Computed values

1. beta-molybdenum disilicide [P6222]: GGA-PBE average volume per atom 13.5 Å³/atom; vs expt.: MoSi2 (I4/mmm): volume 13.42 Å³/atom (diffraction)
2. ordered AlP0.8As0.2 [I-4m2]: WC average volume per atom 21.2 Å³/atom
3. Bi2O8WZr [C2], (010)-plane biaxial strain: +1.2%: GGA-PBEsol average volume per atom 13.4 Å³/atom
4. HfZr2SiO8 [P-42m], at 7.5 GPa: GGA-PBE average volume per atom 10.4 Å³/atom
5. TaNb3P4 [Pmm2]: GGA-PBEsol average volume per atom 16.0 Å³/atom
6. HfO6Sr2Ti [Fm-3m], (001)-plane biaxial strain: +1.6%: GGA-PBE average volume per atom 13.6 Å³/atom
7. CuPt-ordered InP0.5As0.5 [R3m], under 1 GPa pressure: DFT-LDA average volume per atom 26.1 Å³/atom
8. Cd2SbNbAs4 [Pmm2]: revTPSS average volume per atom 28.2 Å³/atom
9. InGaAl2SbAs3 [Pm], at 3 GPa: PET-OMAD-S (machine-learned potential) average volume per atom 24.4 Å³/atom
10. hcp iron [P63/mmc], +1.5% uniaxial deformation along [11-20]: EAM (force field) average volume per atom 12.4 Å³/atom; vs expt.: unstrained Fe (Im-3m): volume 11.64 Å³/atom (10 K, diffraction)
11. Nb3MoS7Se [P3m1], +0.5% biaxial strain in the (0001) plane: GFN1-xTB (tight binding) average volume per atom 16.9 Å³/atom
12. ordered MoS0.75Se1.25 [P3m1], P3m1 configuration, 10% heteroatomic pairs: GFN1-xTB (tight binding) (remark: doubtful: it relaxed to a cell whose proportions differ from the given one's by over 8%) average volume per atom 19.3 Å³/atom
13. B20 iron monosilicide: GGA-PBEsol average volume per atom 10.7 Å³/atom
14. PtSSe [Cm], ordered P3m1 structure: PBE+D3(BJ) average volume per atom 18.4 Å³/atom
15. CMoNNb [P3m1], +1% uniaxial deformation along [0001]: PET-MAD-S 1.6 (machine-learned potential) average volume per atom 10.6 Å³/atom
16. BiIn3Se2Te4 [Imm2]: PET-OMAD-S (machine-learned potential) average volume per atom 28.4 Å³/atom
17. As5Ga6P [P3m1], (10-10)-plane biaxial strain: -1.2%: GGA-PBEsol average volume per atom 21.8 Å³/atom
18. B1 cadmium telluride, (001)-plane biaxial strain: -3%: rSCAN average volume per atom 27.3 Å³/atom; vs expt.: unstrained CdTe (F-43m): volume 34.01 Å³/atom (diffraction)
19. BiNa6P [P-6m2], (0001)-plane biaxial strain: +1.5%: GGA-PBEsol average volume per atom 27.5 Å³/atom
20. HfSnO4 [Cmmm], +1.6% biaxial strain in the (001) plane: GGA-PBEsol average volume per atom 12.6 Å³/atom
21. ClIn4SSe2 [Cm]: MACE-MPA-0 (machine-learned potential) average volume per atom 29.9 Å³/atom
22. FeCl2 [R-3m], -0.75% biaxial strain in the (0001) plane: vdW-DF2 average volume per atom 22.7 Å³/atom; vs expt.: unstrained FeCl2 (R-3m): volume 21.91 Å³/atom (diffraction)
23. BSc3Sn [Pm-3m]: GGA-PBE average volume per atom 20.2 Å³/atom; vs expt.: volume 19.10 Å³/atom (diffraction)
24. Ba2O6SnTi [Fm-3m], -2% uniaxial deformation along [001]: GGA-PBEsol average volume per atom 13.2 Å³/atom